Calculated properties

| compound | space group | system | lab value | functional | computed smallest direct gap [eV] |
|---|---|---|---|---|---|
| AlBN2 | P3m1 | (11-20) surface, 4.3 Å film | - | PBE | 1.522 |
| w-BN | P63mc | (11-20) surface, 12.8 Å film | BN (hexagonal layered, P63/mmc): smallest direct gap 6.36 eV (film, 300 K, photocurrent excitation spectroscopy) | SCAN | 4.846 |
| LiSiNO | Pca21 | (100) surface, 13.0 Å film | - | PBEsol | 3.784 |
| InGaAlAs₃ | Imm2, No. 44 | (010)-oriented surface, d_slab = 4.1 Å | - | HSE06@PBE | 2.060 |
| rhombohedral molybdenum disulphide | - | two-dimensional crystal, 4 monolayers | - | LDA | 1.529 |
| PbSi₅C₆ | P31m, No. 157 | (101̄0)-oriented surface, d_slab = 14.4 Å | - | HSE06@PBE | 2.782 |
| ZnS (zinc sulphide) | - | (101̄0) slab, thickness ≈ 13 Å, O substituted for the outermost S | - | HSE06@PBE | 2.723 |
| CdZnTe₂ | P3m1, No. 156 | - | - | optB88-vdW | 0.529 |
| Bi2InSbTe6 | Pm | sheet, 1 layer | - | PBE+D3 | 0.910 |
| MgGeN₂ (magnesium germanium nitride) | P3m1, No. 156 | (112̄0)-oriented surface, d_slab = 6.4 Å | MgGeN2 (Pna21): band gap 4.28 eV (film, optical transmittance) | HSE06@PBE | 2.254 |
| HfO₂ (hafnia) | - | (100) slab, approximately 12 Å thick | - | PBEsol | 4.041 |
| Cu2InScO4 | P-3m1 | (11-20) surface, 6.5 Å film | - | HSE06 | 1.828 |
| alpha-germanium selenide | Pnma, No. 62 | two-dimensional crystal, 4 monolayers | GeSe (Pnma): smallest direct gap 1.52 eV (nanostructure, 4 layers, diffuse reflectance) | HSE06@PBE | 1.333 |
| Cu₂InGaO₄ | P3̄m1, No. 164 | (101̄0)-oriented surface, d_slab = 10.9 Å | - | PBE | 0.748 |
| Hf₃ZrS₅Se₃ | Pm, No. 6 | two-dimensional crystal, 1 ML | - | rev-vdW-DF2 | 0.890 |
| NaHS (sodium hydrogen sulfide) | - | (100) slab, film thickness ~11 Å, plane indexed on the ordered lattice | - | HSE06@PBE | 4.101 |
| Bi₂Se₃ (bismuth(III) selenide) | Pnma, No. 62 | (100)-oriented surface, d_slab = 5.8 Å | bulk Bi2Se3 (tetradymite type, R-3m): band gap 0.28 eV | PBE | 1.237 |
| HfTiO₄ (hafnium titanate) | I4̄m2, No. 119 | (100)-oriented surface, d_slab = 3.9 Å | - | HSE06 | 5.681 |
| LaYO₃ (lanthanum yttrium oxide) | P3m1, No. 156 | (112̄0)-oriented surface, d_slab = 7.6 Å | - | rev-vdW-DF2 | 2.848 |
| NaInSe₂ | R3̄m, No. 166 | (112̄0)-oriented surface, d_slab = 7.9 Å | - | HSE06 | 2.768 |
| ScGaZnO₄ | R3m, No. 160 | (112̄0)-oriented surface, d_slab = 8.2 Å | - | HSE03 | 4.002 |
| Li₂TaNbO₆ | Amm2, No. 38 | (010)-oriented surface, d_slab = 6.6 Å | - | PBE | 3.930 |
| Pb₂SSe | Pmn2₁, No. 31 | (100)-oriented surface, d_slab = 4.3 Å | bulk PbS0.5Se0.5 (alloy, Fm-3m): band gap 0.33 eV (300 K) | HSEsol | 2.372 |
| zincblende zinc oxide | - | (110)-oriented surface, d_slab = 11.3 Å | bulk ZnO (zinc blende, F-43m): band gap 3.27 eV | TPSS | 1.149 |